formula & symmetry & functional & volume [Å³ per atom] & experiment \\
\hline
C7H8N2O & P21 & r2SCAN+rVV10 & 8.9 & volume 9.45 Å³/atom (100 K, diffraction) \\
Al2SnO4F2 & Pnma & DFT (r2SCAN) & 11.2 & - \\
ZrRh4In3 & I4/mmm & DFT (r2SCAN) & 16.7 & - \\
HgI3 & C2 & r2SCAN+rVV10 & 40.4 & - \\
BaInGe2Se6 & C2/c & r2SCAN+rVV10 & 28.1 & - \\
Ti3N2 & P-3m1 & DFT (r2SCAN) & 11.3 & - \\
orthorhombic Cr2Mo3O12 & Pbcn & r2SCAN+U & 16.1 & - \\
Ba6Pd2PtAu & R3 & DFT (r2SCAN) & 40.8 & - \\
Ca2Ag3F7 & Cmc21 & DFT (r2SCAN) & 15.2 & - \\
Rh4B3 & R-3m & DFT (r2SCAN) & 10.9 & - \\
TiFeAl2 & P4/mmm & DFT (r2SCAN) & 14.4 & - \\
YNiCuGa2 & I-4m2 & DFT (r2SCAN) & 16.5 & - \\
CoNi4Rh2Ir & P2/m & DFT (r2SCAN) & 12.1 & - \\
RbFeSeS & Immm & r2SCAN+rVV10 & 27.6 & - \\
AgPt2F11 & I4/mcm & DFT (r2SCAN) & 14.6 & - \\
In4Br7 & C2/c & r2SCAN+rVV10 & 34.0 & In4Br7 (R-3m): volume 35.09 Å³/atom (diffraction) \\
Cr5Rh6Al & Immm & DFT (r2SCAN) & 13.6 & - \\
Y4RhAl & F-43m & DFT (r2SCAN) & 25.7 & - \\
NpMnCoP2 & I-4m2 & DFT (r2SCAN) & 14.7 & - \\
MgZrCuZn & F-43m & DFT (r2SCAN) & 16.7 & - \\
Sr2GaGeSe5 & Cmc21 & r2SCAN+rVV10 & 25.5 & - \\
RuZn5 & Immm & DFT (r2SCAN) & 13.6 & - \\
Au6Ga2Al & P-62m & DFT (r2SCAN) & 17.5 & - \\
Cs4NpF10 & I4/m & r2SCAN+U & 23.5 & - \\
Sc4Rh7Sn6 & Im-3m & DFT (r2SCAN) & 18.2 & - \\
Mn2Rh3Ir3 & Pmmm & DFT (r2SCAN) & 13.8 & - \\
CaTi2IrO8 & Cmmm & DFT (r2SCAN) & 11.4 & - \\
KPuSnF6 & P3 & DFT (r2SCAN) & 15.4 & - \\
Bi2AmO4Br & P4/mmm & DFT (r2SCAN) & 18.0 & - \\
CaAu6Ga3 & P1 & DFT (r2SCAN) & 20.2 & - \\
NaPuTe2 & R-3m & r2SCAN+rVV10 & 32.5 & - \\
Tl4SnSe4 & P21/c & r2SCAN+rVV10 & 30.6 & - \\